B3LYP gives B2 CoAl [Pm-3m] a spin moment at the Co site of 1.02 μB.
Measurements on CoO (Fm-3m) find an ordered moment of 3.8 μB (rock salt, for Co). HSEsol predicts that rock-salt CoO [Fm-3m] has a spin moment at the Co site of 2.58 μB.
Experiment gives Ba2CoWO6 (Fm-3m) an ordered moment of 2 μB (for Co, at 2 K, by neutron diffraction, on a powder). B3LYP gives Ba2CoWO6 [Fm-3m] a spin moment at the Co site of 2.65 μB.
As measured, CoF2 (P42/mnm) has an ordered moment of 2.57 μB (rutile, powder, for Co, neutron diffraction). LAK predicts that cobaltous fluoride [P42/mnm] has a spin moment at the Co site of 2.63 μB.